DFT results

Compound	Symmetry	System	Functional	Theoretical band gap [eV]	measured
Mg2AsI	R3m	(11-20) surface, 6.6 Å film	HSE06@PBE	2.09	-
LaRh2B2C	I4/mmm	-	PBEsol	0.00	-
In4Sb3As	P-43m, no. 215	-	HSE06	0.27	-
Pb2SSe (110)	P4/mmm, no. 123	slab thickness = 9.0 Å	PBEsol	0.62	bulk PbS0.5Se0.5 (alloy, Fm-3m): band gap 0.33 eV (300 K)